formula & symmetry & system & method & remark & result & lab value \\
\hline
D03 Fe$_3$Ga & Fm-3m & - & r2SCAN & - & V/N 12.2 A^3/atom & Fe3Ga (Pm-3m): volume 12.67 Å³/atom (diffraction) \\
MoPt2Au2 & P-3m1 & +1% uniaxial strain along [1-100] & PBEsol & - & V/N 15.9 A^3/atom & - \\
BaAu$_2$P$_4$ & I4/mmm & - & LDA (VWN) & - & near-Fermi-level density of states (DOS, window half-width ≈ 0.2 eV) 0.407 states/eV per atom & - \\
NbIr$_5$Al$_4$ & P4/mmm & - & PBEsol+DMFT & - & largest screened d-shell local moment in the paramagnetic phase 0.069 μ_B; largest unscreened (instantaneous) d-shell local moment 1.696 μ_B; quasiparticle mass enhancement factor m*/m$_b$ 1.046 & - \\
D022 tantalum trialuminide & - & (001) in-plane biaxial strain of +2% & BEEF-vdW & - & near-Fermi-level density of states (DOS, window half-width ≈ 0.2 eV) 0.181 states/eV per atom; Fermi velocity averaged over the Fermi surface 3.068 10⁵ m/s; energy difference ΔE with respect to the unstrained lattice 12.08 meV per atom; average of the two in-plane principal stresses (tension taken as positive) 5.884 GPa & - \\
Ca2Pt2Ga & Immm & - & PET-MAD-S 1.6 (machine-learned potential) & - & V/N 21.2 A^3/atom & - \\
r-BN & R3m & -1.5% biaxial strain in the (0001) plane & rev-vdW-DF2 & - & energy difference ΔE with respect to the unstrained lattice 14.21 meV per atom; average of the two in-plane principal stresses (tension taken as positive) -17.47 GPa & - \\
hydrogen & Pa-3 & external pressure of 3 GPa & HSE06+D3 & - & theoretical min. direct gap 11.33 eV & H2 (solid, P63/mmc) at ambient pressure: band gap 15.0 eV (solid molecular hydrogen) \\
In4BPAs4 & Imm2 & - & PBEsol & - & formation energy from the elements 0.04 eV per atom & - \\
ZrCoNiZn & F-43m & - & optB88-vdW & - & theoretical band gap E$_g$ 0.00 eV & - \\
Ta6C3N & R3 & - & r2SCAN & - & unit-cell edge length a 5.399 Å; lattice constant c 15.04 Å; density 14.91 g/cm³; mean NN distance 2.148 Å & - \\
ordered KSe$_{0.75}$S$_{0.25}$ & P3m1 & - & rev-vdW-DF2 & - & effective mass of electrons 0.48 m0 & - \\
Mn$_5$Mo & C2/m & - & LDA & doubtful & near-Fermi-level density of states (DOS, window half-width ≈ 0.2 eV) 1.430 states/eV per atom; spin polarization near E$_F$ 16.29 %; largest on-site spin moment 2.407 μ_B & - \\
Rb$_2$Mg$_2$AsSb & P4mm & - & PBEsol & doubtful & static dielectric constant κ 12.5 & - \\
Sr2AuAl7 & P-4m2 & - & SCAN & - & theoretical band gap E$_g$ 0.00 eV & - \\
chalcopyrite AgAlS2 & I-42d & - & r2SCAN & - & V/N 21.2 A^3/atom & volume 20.80 Å³/atom (diffraction) \\
BeZnPb$_2$P$_2$As$_2$ & P1 & - & PBEsol & - & V/N 23.2 A^3/atom & - \\
Al$_2$SnS & I-42d & - & LDA & - & formation energy from the elements -0.37 eV per atom & - \\
CaFeCoP2 & I-4m2 & - & PBEsol & - & min. optical phonon freq. at Γ (imag. as negative) 211.7 cm^-1 & - \\
Mg$_5$AsP$_7$ & Cm & - & ωB97X & - & theoretical band gap E$_g$ 5.43 eV & - \\
K$_2$GaF$_5$ & P4/mmm & - & LDA & - & formation energy from the elements -2.97 eV per atom & - \\
In$_5$N$_2$P$_3$ & R3m & - & PBEsol & - & formation energy from the elements 0.04 eV per atom & - \\
VMnIrPt & Pmmm & - & PBEsol+DMFT & - & largest screened d-shell local moment in the paramagnetic phase 1.782 μ_B; largest unscreened (instantaneous) d-shell local moment 2.624 μ_B; quasiparticle mass enhancement factor m*/m$_b$ 3.108 & - \\
fluorite-type cobalt disilicide & - & (001) in-plane biaxial strain of +1% & AM05 & - & V/N 12.5 A^3/atom & unstrained CoSi2 (Fm-3m): volume 12.87 Å³/atom (diffraction) \\
LaNi$_4$Ga & Cmmm & - & LDA & - & formation energy from the elements -0.47 eV per atom & - \\
Na$_3$Ca$_3$P$_2$Sb & P-62m & - & r2SCAN+D3(BJ) & - & V/N 24.1 A^3/atom & - \\
zinc silicon nitride & R-3m & under uniaxial strain of +1% in the [11-20] direction & PBEsol & - & energy difference ΔE with respect to the unstrained lattice 1.086 meV per atom; uniaxial tensile stress (negative in compression) 4.542 GPa & - \\
La$_2$AsSe & P4/mmm & - & r2SCAN & - & ρ$_{ph}$(300 K) in the ab plane 21.25 μΩ·cm; phonon-limited electrical resistivity ρ$_c$ at 300 K 20.36 μΩ·cm; total EPC strength λ 0.250; electron mean free path (EMFP) at 300 K 10.03 nm & - \\
In5AsSb4 & I-4 & - & SevenNet-0 (machine-learned potential) & - & V/N 35.0 A^3/atom & - \\
TiCu$_3$ & Pm-3m & - & LDA & doubtful & compression modulus 163 GPa & - \\
CaPbS$_2$ & C2/m & - & PET-OMAD-S (machine-learned potential) & without LO-TO splitting & top zone-centre optical mode 255 cm^-1 & - \\
Li$_2$Pb$_2$S$_3$ & C2/m & - & HSE06 & - & theoretical band gap E$_g$ 1.46 eV & - \\